TPSSh predicts that the Mo_W defect in cubic tungsten dinitride (Fd-3m) (substituted fraction x = 1/8) has a calculated max. energy gap near EF of 1.153 eV and a calculated occupied-unoccupied gap of 1.153 eV. HSE06 gives the Ge_Al defect (site 2 of 2) in monoclinic In3GaAl2As6 (Pm) (substituted fraction x = 1/4) a calculated max. energy gap near EF of 0.409 eV and a calculated occupied-unoccupied gap of 0.000 eV. r²SCANh gives the Al_B defect in rhombohedral BaB2VO6 (R-3) (substituted fraction x = 1/8) (remark: doubtful) a calculated max. energy gap near EF of 1.757 eV. r²SCAN+D3(BJ) gives a neutral Rb vacancy in RbLuO2 (P63/mmc) (32-atom cell) a calculated max. energy gap near EF of 4.202 eV and a calculated occupied-unoccupied gap of 0.000 eV. HISS predicts that the Ge_As defect (site 2 of 2) in a sheet of arsenic trioxide (substituted fraction x = 1/8) (remark: doubtful) has a calculated max. energy gap near EF of 2.859 eV. HSE06 gives orthorhombic ordered AlP0.625Sb0.375 (Amm2) a calculated max. energy gap near EF of 1.282 eV and a calculated occupied-unoccupied gap of 1.282 eV. TPSS predicts that chalcopyrite copper gallium sulfide (I-42d) has a calculated max. energy gap near EF of 0.982 eV and a calculated occupied-unoccupied gap of 0.982 eV. In experiments on it, the band gap is 2.4 eV (chalcopyrite). DD-r²SCANH predicts that the Va_O^{0} defect (6-fold site) in orthorhombic BaMgLa2O5 (Immm) (45-atom supercell) has a calculated max. energy gap near EF of 3.345 eV, a total spin moment ms of the cell of 0.000 μ_B and a highest spin magnetic moment among all atomic sites of 0.000 μ_B. evGW0@r²SCAN predicts that wolframite-type MgMoO4 (P2/c) has a calculated max. energy gap near EF of 4.570 eV and a calculated occupied-unoccupied gap of 4.570 eV. Experiment gives MgMoO4 (C2/m) a band gap of 4.97 eV (single crystal, optical absorption edge). HSE06 gives monoclinic Ge2N2O (Cm) a calculated max. energy gap near EF of 4.450 eV and a calculated occupied-unoccupied gap of 4.450 eV. evGW@r²SCAN gives anorpiment (arsenic trisulfide) (P-1) a calculated max. energy gap near EF of 2.938 eV and a calculated occupied-unoccupied gap of 2.938 eV. Experiment gives As2S3 (monoclinic alpha (orpiment), P21/c) a band gap of 2.7 eV (optical absorption). HSE06 predicts that Ga4P3As (I-42m) has a calculated max. energy gap near EF of 2.057 eV and a calculated occupied-unoccupied gap of 2.057 eV. Experimentally, GaP0.75As0.25 (alloy, F-43m) has a band gap of 2.12 eV (300 K, indirect, single-crystal epitaxial film, optical measurement). HSE06 predicts that Al substituting for Sn in SnGe2Si2 (P-1) (1 in 6) has a calculated max. energy gap near EF of 0.603 eV and a calculated occupied-unoccupied gap of 0.000 eV. HSE06 predicts that Pb substituting for Si in bridgmanite (MgSiO3) (Pnma) (25% Pb) has a calculated max. energy gap near EF of 3.690 eV and a calculated occupied-unoccupied gap of 3.690 eV. Experimentally, undoped MgSiO3 (enstatite, Pbca) has a band gap of 8.8 eV (300 K, normal-incidence specular reflectance). HSE06 gives the Va_O^{0} defect (next to 6 Zn) in monoclinic MgZn5O6 (C2/m) (36-atom supercell) a calculated max. energy gap near EF of 2.303 eV and a calculated occupied-unoccupied gap of 2.303 eV. AK13 gives the Cd_Mg^{0} defect in trigonal MgCd5S6 (P3m1) (48-atom supercell) a calculated max. energy gap near EF of 3.000 eV and a calculated occupied-unoccupied gap of 3.000 eV. HSE06 gives the Ba_Cs defect in monoclinic CsKZnSn (P21/m) (substituted fraction x = 1/8) a calculated max. energy gap near EF of 0.593 eV and a calculated occupied-unoccupied gap of 0.000 eV. HSE06 predicts that the Cd_Zn defect (site 4 of 4) in monoclinic Hg3Zn4Te7 (Cm) (substituted fraction x = 1/12) has a calculated max. energy gap near EF of 0.879 eV and a calculated occupied-unoccupied gap of 0.879 eV. PBEsol predicts that the Ge_Hf^{0} defect in monoclinic HfZrGe2O8 (Pm) (48-atom supercell) has a calculated max. energy gap near EF of 1.808 eV and a calculated occupied-unoccupied gap of 1.808 eV. GW (G0W0@r²SCAN) gives Mo substituting for Sn in chalcopyrite ZnSnP2 (I-42d) (1 in 10) a calculated max. energy gap near EF of 1.063 eV and a calculated occupied-unoccupied gap of 1.063 eV. In the lab, undoped ZnSnP2 (chalcopyrite, I-42d) shows a band gap of 1.45 eV. r²SCAN+rVV10 predicts that the Co_Sn defect in kesterite-type CZTS (substituted fraction x = 1/5) has a calculated max. energy gap near EF of 0.449 eV and a calculated occupied-unoccupied gap of 0.000 eV. HSE06 gives the P_O defect (site 2 of 3) in tetragonal strontium orthostannate (P42/ncm) (substituted fraction x = 1/16) a calculated max. energy gap near EF of 1.430 eV, a calculated occupied-unoccupied gap of 0.172 eV, a total spin moment ms of the cell of 1 μ_B and a highest spin magnetic moment among all atomic sites of 0.486 μ_B. When undoped Sr2SnO4 (Cmce) is measured, the optical gap is 4.6 eV (roughly, at an unstated temperature, by optical absorption). vdW-DF-C09 predicts that a neutral F vacancy in NaAgF6 (R-3) (32-atom cell) has a calculated max. energy gap near EF of 0.635 eV and a calculated occupied-unoccupied gap of 0.635 eV. HSE06 gives calcium metagermanate perovskite (Pnma) a calculated max. energy gap near EF of 3.888 eV and a calculated occupied-unoccupied gap of 3.888 eV. mBEEF gives orthorhombic Zr2TiGeO8 (C222) a calculated max. energy gap near EF of 3.260 eV and a calculated occupied-unoccupied gap of 3.260 eV. PBEsol0 gives the Se_i^{0} defect in monoclinic Ge6SSeTe4 (Pm) (24-atom supercell) a calculated max. energy gap near EF of 0.672 eV and a calculated occupied-unoccupied gap of 0.672 eV. BLYP predicts that Co substituting for W in tetragonal WO3 (P4/ncc) (1 in 8) has a calculated max. energy gap near EF of 0.214 eV and a calculated occupied-unoccupied gap of 0.214 eV. Experiment gives undoped WO3 (phase not stated) a band gap of 2.7 eV (indirect, approximate). HSE06 gives the I_S defect (site 2 of 3) in trigonal Mg2Cd2S3Se (P3m1) (substituted fraction x = 1/12) a calculated max. energy gap near EF of 2.041 eV and a calculated occupied-unoccupied gap of 0.000 eV. evGW0@r²SCAN predicts that the Va_P^{0} defect (site 1 of 2) in monoclinic ordered AlP0.6As0.4 (C2) (30-atom supercell) (remark: doubtful) has a calculated max. energy gap near EF of 0.996 eV. HSE06 predicts that Ir substituting for Cu in chalcopyrite CuAlSe2 (I-42d) (1 in 10) has a calculated max. energy gap near EF of 1.608 eV, a calculated occupied-unoccupied gap of 1.608 eV, a total spin moment ms of the cell of 2 μ_B and a highest spin magnetic moment among all atomic sites of 1.158 μ_B. Experimentally, undoped CuAlSe2 (chalcopyrite, I-42d) has a band gap of 2.7 eV (298 K). HSE06 gives the Ge_P defect in wurtzite indium phosphide (P63mc) (substituted fraction x = 1/18) a calculated max. energy gap near EF of 1.124 eV and a calculated occupied-unoccupied gap of 0.000 eV. Measurements on InP (P63mc) find a band gap of 1.42 eV (nanostructure, 300 K, photoluminescence). HISS predicts that BaFeS2O8 (P-3) (remark: doubtful) has a calculated max. energy gap near EF of 5.584 eV.